Simulation summary

Q: What does HSE06 give for MgHgSn2P4 (I-4) (+1.6% uniaxial strain along [001], other dimensions held)?
A: The calculated band gap is 1.2 eV.

Task: estimate the HSE06 result for ordered Al0.5Ga0.5P0.25As0.5Sb0.25 (P1).
Answer: calculated band gap 1.6 eV

Q: What does MVS give for In2Te5 (I4/m)?
A: The calculated band gap is 1.9 eV.

Q: What does BLYP give for Zr3Ga5 (Pmmm)?
A: The calculated band gap is 0.0 eV.

Q: What does PBEsol give for ScAlWO6 (P-31c)?
A: The calculated band gap is 2.4 eV.

Q: What does HSE06 give for Ag2HgSnS2Te2 (Fmm2)?
A: The calculated band gap is 0.3 eV.

Task: estimate the ωB97X result for LuSbO4 (P2/c).
Answer: calculated band gap 9.2 eV

Q: What does HSEsol give for Mo2Ru3Ni (P-6m2)?
A: The calculated band gap is 0.0 eV.

Task: estimate the PBEsol0 result for KBa2SbO (P4/mmm).
Answer: calculated band gap 1.5 eV

Experiment gives Mo0.5W0.5SSe (alloy, P63/mmc) an optical gap of 1.74 eV (nanostructure, UV-Vis absorbance).
Q: What does HSE06 give for ordered Mo0.5W0.5SSe (Cm)?
A: The calculated band gap is 1.5 eV.

Task: estimate the HSE06 result for La2OS2 (Ibam).
Answer: calculated band gap 1.9 eV

Task: estimate the LDA result for CaZnHf2O6 (Imm2).
Answer: calculated band gap 3.2 eV

Task: estimate the WC result for LaAuSe2 (Pnnm).
Answer: calculated band gap 1.3 eV

Q: What does evGW@r2SCAN give for Ba2GaVO6 (Fm-3m) (on the lattice of Ba2GaTaO6)?
A: The calculated band gap is 3.4 eV.

Q: What does HSE06 give for AlCo6P4 (P-6m2)?
A: The calculated band gap is 0.0 eV.

Q: What does HSE06 give for VP (I41md)?
A: The calculated band gap is 0.0 eV.